r2SCAN+D4 run on Bi2ONI (space group Cccm) finished: total magnetic moment per atom = 0.0 μ_B/atom
r2SCAN+rVV10 run on BaSe2 (space group C2/c) finished: D_calc = 4.96 g/cm³, atomisation energy per atom = 4.18 eV per atom [lab value: density = 4.94 g/cm³ (ThC2 type, X-ray diffraction)]
r²SCAN run on Mn2Rh3Sb (space group P-3m1) finished: total magnetic moment per atom = 1.7 μ_B/atom
PBE run on NaVN2 (space group P4_12_12) finished: enthalpy of formation = -0.7 eV per atom
r2SCAN+rVV10 run on Pb(OH)I (space group P3m1) finished: volume per atom = 21 A^3/atom [lab value: Pb(OH)I (Pnma): volume = 21.56 Å³/atom (diffraction)]
PBE run on Li2AgSn (space group Fm-3m) finished: D_calc = 5.74 g/cm³, E_compound − E_competing phases = 61 meV/atom, atomisation energy per atom = 2.54 eV per atom, DOS at the Fermi level = 0.30 per eV per atom
PBE run on elpasolite K2LiAlF6 (space group Fm-3m) finished: calculated energy gap = 7.5 eV
a learned potential, on a structure that the potential relaxed and DFT didn't run on Sr4IrO7 (space group P-42_1m) finished: MLIP-relaxed volume (no DFT relaxation) = 17.72 A^3/atom, MLIP formation energy (MLIP-relaxed structure, no DFT relaxation) = -1.939 eV per atom, ML-potential decomposition energy (negative if stable, structure relaxed by the potential and not by DFT) = 493 meV/atom
PBE run on orthorhombic DyAlO3 (remark: 4f moments left out) finished: total magnetic moment per atom = 0.0 μ_B/atom
r2SCAN+U run on MnSnWO6 (space group P4_2nm) finished: calculated energy gap = 1.1 eV
r²SCAN run on BaMnPF (space group P4/nmm) finished: D_calc = 4.87 g/cm³, E_compound − E_competing phases = -18 meV/atom, atomisation energy per atom = 4.63 eV per atom
PBE run on Fe3AlO6 (space group R3) finished: maximum magnetic moment on an individual atom = 3.54 μ_B, Js = 0.59 T, ferromagnetic stabilization energy relative to the lowest competing magnetic order = -201 meV per magnetic atom
r²SCAN run on PbSnTe2 (space group R-3m) finished: total magnetic moment per atom = 0.0 μ_B/atom
r²SCAN run on NaMn2SbO6 (space group C2/m) finished: enthalpy of formation = -1.8 eV per atom
r2SCAN+U run on Ni3Mn2TiO8 (space group Cm) finished: volume per atom = 10 A^3/atom
r2SCAN+U+rVV10 run on Co2CrBr6 (space group Pnn2) finished: enthalpy of formation = -0.7 eV per atom